First-principles data

According to r2SCAN, AgAl (Pm) (+3% biaxial strain in the (001) plane) has a cell length a of 5.765 Å, a length of lattice vector b of 3.023 Å, a lattice parameter c of 7.757 Å, a density of 6.630 g/cm3, a ⟨dNN⟩ of 2.775 Å and a shortest bond length from Ag to its first coordination sphere of 2.710 Å.
At the r2SCANh level, TaVO5 (Pmc21) (on the lattice of TaNbO5) shows a calculated minimum direct energy gap of 2.600 eV.
At the PBE+D3(BJ) level, ScBi2SbTe6 (R3m) (+1.2% biaxial strain in the (0001) plane) shows a me* of 0.31 m0.
At the GFN1-xTB (tight binding) level, ordered Ge0.625Si0.375 (P3m1) (+1.6% uniaxial strain along [1-100]) (remark: doubtful: the gap is so narrow that the bands may be crossed or inverted) shows a calculated minimum direct energy gap of 0.114 eV.
At the PBE level, L10 CuNi (+3% uniaxial strain along [100]) shows a wavenumber of the lowest-lying optical phonon at the Brillouin zone centre (negative if imaginary) of 194.4 cm-1.
According to SevenNet-0 (machine-learned potential), NbVZn6 (P4/mmm) has an elastic tensor component C44 of 38.32 GPa.
At the SevenNet-0 (machine-learned potential) level, ordered RuGe0.25Si0.75 (R3) shows an average volume per atom of 13.6 Å³ per atom.
At the WC level, TiV2N3 (I4/mmm) (on the lattice of TiNb2N3) shows an average DOS within approximately ±0.2 eV of the Fermi level of 0.828 states/eV per atom.
At the PBEsol level, GaAl2B3N6 (Cm) shows a cell length a of 10.57 Å, a length of lattice vector b of 2.828 Å, a lattice parameter c of 6.834 Å, a density of 4.043 g/cm3, a ⟨dNN⟩ of 1.667 Å and a lattice angle β of the conventional cell of 105.1 degrees.
At the r2SCAN level, ordered Zr0.5Hf0.5Si0.5Ge0.5 (Pmm2) shows a density of 8.326 g/cm3, a ⟨dNN⟩ of 2.715 Å, a cell length a of 3.925 Å, a length of lattice vector b of 7.528 Å, a lattice parameter c of 5.001 Å and an average distance from the Hf site to its 12 nearest neighbors of 3.001 Å.
At the PBE level, Y2Sc3N5 (R-3m) (-3% biaxial strain in the (0001) plane) shows an average volume per atom of 12.2 Å³ per atom.
According to HSE06@PBE, Sr2OCl2 (Cmmm) (on the lattice of Ba2OCl2) has a calculated minimum direct energy gap of 4.849 eV.
At the PBE level, Ba4Sn3PbO12 (Im-3m) shows an average DOS within approximately ±0.4 eV of the Fermi level of 0.044 states/eV per atom.
At the PBEsol level, ordered YGa0.5Al0.5P2 (Cm) shows a me* of 0.18 m0.
According to HSE06, SbO2 (I41/amd) has a calculated band gap Eg of 0.00 eV. Experiment gives SbO2 (Pna21) a band gap of 3.26 eV (powder, UV-vis absorption at room temperature).
At the PBEsol level, Ga2NAs (P3m1) shows a density of 5.702 g/cm3, a ⟨dNN⟩ of 2.091 Å, a cell length a of 3.571 Å, a lattice parameter c of 6.024 Å and an average distance from the As site to its 4 nearest neighbors of 2.370 Å.